Simulation summary

Q: What does DFT (r2SCAN) give for TiGeSb (P4/nmm)?
A: The V/N is 18.8 Å³ per atom.
When TiGeSb (P4/nmm) is measured, the volume is 18.76 Å³/atom (295 K, diffraction).

Task: estimate the DFT (r2SCAN) result for RbV5S8 (Cm).
Answer: V/N 18.6 Å³ per atom

Q: What does r²SCAN+rVV10 give for C$_{10}$H$_{16}$Br$_4$Se (C2/c, monoclinic)?
A: The V/N is 11.2 Å³ per atom.

Task: estimate the DFT (r2SCAN) result for Rb$_2$NaNpO$_4$ (P2/m, monoclinic).
Answer: V/N 17.1 Å³ per atom

Task: estimate the DFT (r2SCAN) result for PdVS$_2$ (R$\bar{3}$m, rhombohedral).
Answer: V/N 16.4 Å³ per atom

Task: estimate the DFT (r2SCAN) result for cubic antiperovskite Ca$_3$SbN.
Answer: V/N 22.8 Å³ per atom
Measurements on it find a volume of 22.87 Å³/atom (diffraction).

Q: What does DFT (r2SCAN) give for ZrCoNiAl (F$\bar{4}$3m, cubic)?
A: The V/N is 14.2 Å³ per atom.

Task: estimate the DFT (r2SCAN) result for Pt$_3$CuZn$_4$ (I4/mmm, tetragonal).
Answer: V/N 13.8 Å³ per atom

Task: estimate the DFT (r2SCAN) result for Sc$_2$Au$_8$Zn (Immm, orthorhombic).
Answer: V/N 18.0 Å³ per atom

Q: What does DFT (r2SCAN) give for Y$_{12}$In$_3$Al (P4/mmm, tetragonal)?
A: The V/N is 28.6 Å³ per atom.

Q: What does DFT (r2SCAN) give for CaLa$_2$PdPt$_2$Sn$_3$ (Amm2, orthorhombic)?
A: The V/N is 23.3 Å³ per atom.

Task: estimate the r²SCAN+rVV10 result for C12H8F6O3 (P-1).
Answer: V/N 9.6 Å³ per atom

Task: estimate the DFT (r2SCAN) result for Sc$_2$TiIn$_3$ (Cmmm, orthorhombic).
Answer: V/N 21.2 Å³ per atom

Task: estimate the DFT (r2SCAN) result for V$_5$W$_5$Si$_6$ (Cm, monoclinic).
Answer: V/N 13.7 Å³ per atom

Q: What does DFT (r2SCAN) give for Ti3NbB4 (Amm2)?
A: The V/N is 10.8 Å³ per atom.

Q: What does DFT (r2SCAN) give for Nb$_2$FePt (P4/mmm, tetragonal)?
A: The V/N is 15.4 Å³ per atom.

Task: estimate the DFT (r2SCAN) result for La$_5$Co$_2$Au (I4/mcm, tetragonal).
Answer: V/N 26.8 Å³ per atom

Q: What does DFT (r2SCAN) give for CoRuAs6 (C2/m)?
A: The V/N is 18.3 Å³ per atom.

Task: estimate the DFT (r2SCAN) result for YScPdZn (F$\bar{4}$3m, cubic).
Answer: V/N 20.1 Å³ per atom

Q: What does DFT (r2SCAN) give for Sc$_5$Ga$_2$Sn$_2$ (Cmce, orthorhombic)?
A: The V/N is 22.2 Å³ per atom.

Q: What does r²SCAN+U+rVV10 give for MnPuI$_6$ (P$\bar{3}$1m, trigonal)?
A: The V/N is 40.4 Å³ per atom.

Task: estimate the DFT (r2SCAN) result for YMg$_2$GeN (P4/mmm, tetragonal).
Answer: V/N 17.1 Å³ per atom

Task: estimate the DFT (r2SCAN) result for Ti$_2$VB$_2$ (Immm, orthorhombic).
Answer: V/N 11.3 Å³ per atom

Task: estimate the DFT (r2SCAN) result for Y$_5$RuSi$_2$ (Pbam, orthorhombic).
Answer: V/N 24.6 Å³ per atom